Computed values

We ran PBEsol on trigonal Cs2CuScCl6 [P-3m1, No. 164] (ε_biax = -1.5% in the (11-20) plane, all other strains zero) and found that its avg. NN distance r_NN is 2.692 angstrom, its minimum first-shell distance around Sc is 2.469 angstrom and its longest Sc bond length in the first coordination shell is 2.473 angstrom. When wurtzite AlN [P63mc] (+1.2% uniaxial strain along [0001]) is calculated with PBEsol, the static dielectric constant is 8.7. In the lab, unstrained AlN (wurtzite, P63mc) shows a static permittivity of 9.14 (average). We ran PBEsol on orthorhombic ordered Ba0.5Sr0.5TiO3 [Imm2, No. 44] (-0.75% biaxial strain parallel to (001)) and found that its longest Ba bond length in the first coordination shell is 2.874 angstrom and its lattice strain perpendicular to the (001) planes is 0.467 %. We ran PBE on rhombohedral potassium bismuth sulfide (KBiS2) [R-3m, No. 166] (remark: without LO-TO splitting) and found that its highest-frequency Γ mode without LO–TO splitting is 244 cm⁻¹. When alpha-sodium aluminate (+2.4% biaxial strain parallel to (0001)) is calculated with PBE+D3, the cell volume per atom is 9.9 Å³/atom. When monoclinic ordered Mg0.5Zn0.5Te [Cm, No. 8] is calculated with PBEsol, the formation energy per atom is -0.60 eV per atom. We ran GLLB-SC on double perovskite strontium magnesium tungstate [I4/m, No. 87] (-2.4% biaxial strain parallel to (001)) and found that its calculated smallest valence-to-conduction band gap at the same k-point is 5.243 eV. Measurements on unstrained Sr2MgWO6 (I4/m) find an optical gap of 3.6 eV (at room temperature, from the onset of optical absorption). When monoclinic molybdenum dibromide dioxide (MoO2Br2) [Cc, No. 9] (under +4.5% shear between [001] and [010]) is calculated with HSE06@PBE, the calculated VBM–CBM gap is 2.31 eV. We ran PBEsol on trigonal WSiC2 [P3m1, No. 156] (P3m1 chemical order, 25% hetero-pairs) and found that its cell volume per atom is 11.5 Å³/atom. We ran vdW-DF2 on tetragonal Ba2RuNbO6 [P4/mmm, No. 123] (ε_biax = +3% in the (110) plane, all other strains zero) and found that its net magnetization is 0.13 μ_B/atom. When an atomically thin sheet of WMo2S6 (biaxial strain ε_∥ = +2.4%) is calculated with SCAN, the ionisation energy is 5.98 eV. When tetragonal ScYN2 [P4/mmm, No. 123] is calculated with LDA, the modulus of rigidity (Hill average) is 149.9 GPa, the Young's modulus (Voigt–Reuss–Hill average) is 359.7 GPa, the C11 is 394.7 GPa, the C12 is 106.9 GPa, the C13 is 94.58 GPa and the C33 is 413.1 GPa. When Zn2SiGeN4 [Pc] (-2% biaxial strain in the (001) plane) is calculated with MACE-MPA-0 (machine-learned potential), the cell volume per atom is 11.0 Å³/atom. We ran PBE on AgCu3Al [R3m] and found that its formation energy per atom is 0.00 eV per atom. We ran PBEsol on vacancy-ordered double perovskite Rb2WCl6 and found that its density of electronic states g(E) within roughly 0.2 eV on either side of the Fermi level is 1.148 states/eV per atom. When tetragonal Fe2Co3Ag3 [P4mm, No. 99] (+2.4% [100] uniaxial strain) is calculated with EAM (force field), the strain-induced change in total energy is 2.359 meV atom⁻¹ and the stress along the uniaxial loading direction (positive for tension) is 2.332 GPa. When fluorite-type LuH2 [Fm-3m] (-0.5% biaxial strain in the (111) plane) is calculated with CHGNet 0.3.0 (machine-learned potential), the min. optical phonon freq. at Γ (imag. as negative) is 448.4 cm⁻¹. We ran PET-OMAD-S (machine-learned potential) on MgCd3S2Se2 [P3m1] and found that its C44 is 11.47 GPa, its Hill-averaged Poisson ratio is 0.381, its longitudinal sound velocity v_l (polycrystalline) is 3.911 km s⁻¹, its shear sound speed (polycrystalline) is 1.715 km s⁻¹ and its Debye temperature from elastic constants is 194.8 K. When tetragonal AuCu2 [I4/mmm, No. 139] (-0.5% [110] uniaxial strain) is calculated with PBE, the cell volume per atom is 14.0 Å³/atom. When monoclinic Na5InGe2 [P2_1/m, No. 11] (+1.6% [100] uniaxial strain, lateral dimensions fixed) is calculated with PBEsol (remark: doubtful: the average over energy may be far from the value at the Fermi level itself, and can even change the other way), the density of electronic states g(E) within roughly 0.4 eV on either side of the Fermi level is 0.184 states/eV per atom. When hexagonal Nb5N6 [P6_3/mcm, No. 193] is calculated with PBE, the cell volume per atom is 11.2 Å³/atom. As measured, Nb5N6 (P63/mcm) has a volume of 11.02 Å³/atom (diffraction). We ran PBE+D3(BJ) on hexagonal ReSTe [P-6m2, No. 187] and found that its net magnetization is 0.07 μ_B/atom. When orthorhombic Hf2NiCu [Amm2, No. 38] is calculated with PET-OMat-S (machine-learned potential), the formation energy per atom is -0.31 eV per atom. We ran PBEsol on tetragonal Au2PdIn [P4/mmm, No. 123] (-3% biaxial strain parallel to (001)) (remark: without LO-TO splitting) and found that its highest-frequency Γ mode without LO–TO splitting is 170 cm⁻¹.